beta-germanium(IV) nitride, neutral N self-interstitial, supercell size: 28 atoms
functional: DFT (LDA)
total magnetic moment per cell: 1 μ_B
maximum spin magnetic moment on a single atom: 0.375 μ_B

tetragonal Rb2TaNbO6 [I4mm]
functional: DFT-PBE
ΔHf: -2.55 eV atom⁻¹

trigonal NbMoSSe3 [P3m1], neutral S vacancy, 24-atom host supercell, chemical potentials taken from the elemental phases
functional: PET-OMAD-S (machine-learned potential)
remark: doubtful: it includes the strain energy of another functional's geometry
E_f: 2.98 eV

orthorhombic Mg2Zn2S3Se [Pmm2]
functional: TASK
direction-averaged hole mass mh (harmonic mean): 0.832 m₀

monoclinic CdMnCl4 [C2/m], two-dimensional crystal, 2 layers thick
functional: DFT (r2SCAN)
EA: 3.79 eV

Ga8Se5S3, sheet
functional: DFT (r2SCAN)
EA: 3.62 eV

cubic Ru2CoSn [Fm-3m]
functional: DFT-PBE
D(E) averaged from about 0.2 eV below to about 0.2 eV above EF: 1.607 states/eV per atom
Fermi-surface average of vF: 2.019 10⁵ m/s
spin polarization near EF: -23.05 %
maximum spin magnetic moment on a single atom: 1.810 μ_B

orthorhombic In4GaAs5 [Imm2]
functional: DFT (r2SCAN)
ΔHf: -0.40 eV atom⁻¹

(0001)-oriented hexagonal Mn3Ge surface [P63/mmc], t_film = 4.2 Å
functional: DFT-PBE
magnetic moment: 1.76 Bohr magnetons per atom

(100)-oriented orthorhombic Mg3RuC4 surface [Immm], t_film = 5.1 Å
functional: DFT-PBEsol
D(E) averaged from about 0.2 eV below to about 0.2 eV above EF: 0.560 states/eV per atom

Al3PAs2 [P3m1], neutral P vacancy, under +1.2% of biaxial strain in the (0001) plane ({111} on the underlying cubic axes), 24-atom cell
functional: HSEsol
calculated ε(lowest unoccupied) − ε(highest occupied): 0.000 eV

L21 Ni2MnIn
functional: DFT-PBE
cell volume per atom: 13.9 Å3/atom
expt.: volume 13.96 Å³/atom (diffraction)

(11-20)-oriented rhombohedral RbLaO2 surface [R-3m], t_film = 5.6 Å
functional: DFT-PBE
γ_surf: 0.82 J m⁻²

monoclinic aluminium tantalate (AlTaO4) [C2/c], (010) surface plane, t_film = 5.0 Å
functional: DFT-PBEsol
ionization potential (IP): 6.79 eV

MgZnI4 [P2/m]
functional: DFT (LDA)
ω_max(Γ) of the simulation cell: 267.5 cm⁻¹

(100)-oriented orthorhombic SiGe surface [Pnma], H-terminated 9.8 Å slab
functional: hybrid DFT (HSE06)
ionization potential (IP): 4.84 eV